Computed values

* MgAl<sub>2</sub>Se<sub>4</sub> (#166): r2SCAN+D3(BJ) volume 23.7 Å³ per atom
* Ti10CdIn (C2/m), -1% uniaxial strain along [100]: r²SCAN volume 17.7 Å³ per atom
* HfTaSi (#69): GGA-PBEsol volume 16.8 Å³ per atom
* LaAu<sub>4</sub> (#139): GGA-PBEsol volume 20.9 Å³ per atom
* RhB (P63/mmc): GGA-PBEsol volume 10.0 Å³ per atom
* GaAl<sub>2</sub>N<sub>3</sub> (#139), -0.8% (001) biaxial strain: GGA-PBEsol volume 8.6 Å³ per atom
* AgBO2 (C2/c): rev-vdW-DF2 volume 12.3 Å³ per atom
* SrAuSi (P63/mmc): HSE volume 24.7 Å³ per atom
* BaAlIn<sub>3</sub> (#107): PET-OMAD-S (machine-learned potential) volume 27.4 Å³ per atom
* cubic VC: LDA volume 8.5 Å³ per atom [experiment: volume = 9.14 Å³/atom (diffraction)]
* Rb<sub>2</sub>RuClBr<sub>5</sub> (#107): HSE volume 33.1 Å³ per atom
* Nb5Fe (P4/mmm), +0.8% biaxial strain in the (001) plane: GGA-PBEsol volume 16.4 Å³ per atom